1. FeSn2Te2F2 (P-4m2): GGA-PBEsol ΔE_f -0.9 eV per atom
2. CO2 (Pbcn): GGA-PBEsol (remark: doubtful: it includes the strain energy of another functional's geometry) ΔE_f -1.2 eV per atom
3. ZrUCsTe5 (Pmma), shear strain of +0.75% between the [001] and [010] directions: GGA-PBEsol mean NN distance 3.077 angstrom, shortest Zr–neighbor distance in the first coordination shell 2.890 angstrom, maximum distance from Zr to its first-shell neighbors 3.099 angstrom
4. C2H3P (Cmc21): HSE06+D3 (remark: doubtful: two programs disagree under rVV10) volume 14 A^3/atom
5. Au3PdNaC6N6 (P312): GGA-PBEsol theoretical bandgap energy 0.0 eV
6. Al2Ta (Pnma): GGA-PBEsol volume 16 A^3/atom
7. RhNaCs2F6 (Fm-3m): GGA-PBEsol volume 17 A^3/atom
8. SnIn2GeS4 (P2/m): GGA-PBEsol ΔE_f -0.4 eV per atom
9. CaTiIrAl (P4/nmm), -0.5% biaxial strain in the (110) plane: PET-OMat-S (machine-learned potential) strain energy 0.434 meV per atom, average in-plane stress (σ_xx + σ_yy)/2 (tensile > 0) -0.759 GPa
10. GaAlAs2 (Cm): DFT-LDA hole conductivity effective mass (directional harmonic mean) 0.163 m_e
11. Li2HgBr4 (Aem2): HSE volume 30 A^3/atom
12. Cr2AgS4 (Fd-3m), spins up-up-down-down: LDA (VWN) largest single-site spin moment (m_max) 2.361 μ_B, energy relative to the ferromagnetically initialized state 89.74 meV per Cr atom
13. Co3Fe3Cu2 (Cmmm): r²SCAN volume 11 A^3/atom
14. HfV5 (Cmmm): HSE12s theoretical bandgap energy 0.0 eV
15. NiBaO2 (Cmcm), +2.4% isotropic strain within the (100) plane: MACE-MPA-0 (machine-learned potential) volume 17 A^3/atom; vs measured: unstrained NiBaO2 (Cmcm): volume = 15.58 Å³/atom (diffraction)
16. TiOsFeAl (F-43m), +2.4% biaxial strain in the (001) plane: DFT-LDA near-Fermi-level density of states (DOS, window half-width ≈ 0.2 eV) 0.910 states/eV per atom, average band velocity magnitude at E_F 2.672 10⁵ m/s, spin polarization around the Fermi energy -34.07 %, largest single-site spin moment (m_max) 0.639 μ_B, MAE per atom (> 0 for easy axis) -0.150 meV per atom, magneto-crystalline anisotropy energy (MAE) per volume (positive values favour an easy axis) -1.843 MJ/m³
17. YMg4La3 (P4/mmm): SevenNet-l3i5 (machine-learned potential) (remark: without LO-TO splitting) highest optical phonon frequency at Γ 175 cm-1
18. TiSc2MgO (P4/mmm): mBEEF ΔE_f -1.2 eV per atom
19. InSb2Al2P5 (C2221): optPBE-vdW theoretical bandgap energy 0.0 eV
20. CuPt4CoRu2 (P4/mmm): DFT-LDA theoretical bandgap energy 0.0 eV
21. PtNbS2TeSe (P1), P1-type order, 80% pairs of dissimilar atoms: r²SCAN+D3(BJ) near-Fermi-level density of states (DOS, window half-width ≈ 0.4 eV) 0.469 states/eV per atom
22. ordered Hg0.25Zn0.75S (P3m1), +2% isotropic strain within the (0001) plane: GGA-PBEsol volume 21 A^3/atom
23. InNi8CuSn2 (P3m1): MACE-MPA-0 (machine-learned potential) elastic stiffness c11 241.1 GPa, elastic stiffness c12 125.8 GPa, elastic stiffness c13 92.75 GPa, elastic stiffness c33 273.1 GPa, elastic stiffness c44 23.75 GPa
24. Mg4Hg3CdS2Se6 (Cm), -1% [010] uniaxial strain: PET-MAD-S 1.6 (machine-learned potential) volume 27 A^3/atom